DFT results

| crystal | space group | system | experiment | theory | work function [eV] |
|---|---|---|---|---|---|
| ordered Hf0.5Ti0.5Si | R-3m | (11-20) surface plane, 3.8 Å film | - | DFT-PBEsol | 4.49 |
| Ba2PdO3 | - | (100) film, about 10 Å thick, with Pb for the outermost Ba | - | DFT-r2SCAN | 4.10 |
| Ni3Al4 | C2/m | (001) surface, 9.1 Å film | - | DFT-PBEsol | 4.51 |
| Ag | Fm-3m | (001) surface, 10.1 Å film | work function 4.64 eV (fcc, single crystal, (001) face) | DFT-PBEsol | 4.32 |
| TiTaC2 | P4/mmm | (110) surface plane, 6.6 Å film | - | DFT-PBEsol | 3.76 |
| PdSn4 | Ccce | (110) surface plane, 5.6 Å film | - | WC | 4.31 |
| RuCoAl2 | P4/mmm | (110) surface plane, 4.1 Å film | - | DFT-PBE | 4.71 |
| Ge2Sb2Te5 | Cm | (010) surface plane, 9.0 Å film | Ge2Sb2Te5 (metastable rock salt, Fm-3m): work function 5.1 eV (film, (111) face, laser photoemission) | revPBE | 4.44 |
| Ag2In | R3m | (11-20) surface, 4.5 Å film | - | DFT (LDA) | 4.71 |
| ordered MnSi0.5Ge0.5 | P21 | (100) surface plane, 4.6 Å film | - | DFT-PBE | 4.36 |
| HfZrZn | - | film, in (110) orientation,, about 9 Å thick, with Mg for the outermost Zn | - | DFT (LDA) | 4.27 |
| In | - | (001) film, about 13 Å thick | - | DFT-r2SCAN | 3.91 |